Calculated properties

Calculations on CaCu2S2 (P-3m1) with an optimally tuned hybrid with spin-orbit coupling yield a theoretical band gap Eg of 2.70 eV.
With G0W0 with spin-orbit coupling, we obtain for ZnGa2GeN4 (I-42m) a theoretical band gap Eg of 3.23 eV. In the lab, ZnGa2GeN4 (alloy, P63mc) shows a band gap of 3.02 eV.
Calculations on BeCdSn2As4 (I-42m) with HSE06 hybrid DFT yield a theoretical band gap Eg of 0.67 eV.
Calculations on KClF4 (I4/mcm) with HSE06 hybrid DFT yield a theoretical band gap Eg of 5.51 eV.
Calculations on cadmium oxyorthosilicate (P4/nmm) with HSE06 hybrid DFT yield a theoretical band gap Eg of 2.52 eV.
Calculations on Cd3BeTe4 (P-43m) with HSE06 hybrid DFT yield a theoretical band gap Eg of 2.10 eV.
With HSE06 hybrid DFT, we obtain for CaCrF4 (I4/mcm) a theoretical band gap Eg of 4.44 eV.
Calculations on Bi4P3Te (Pm) with r2SCAN+rVV10 yield a theoretical band gap Eg of 0.00 eV.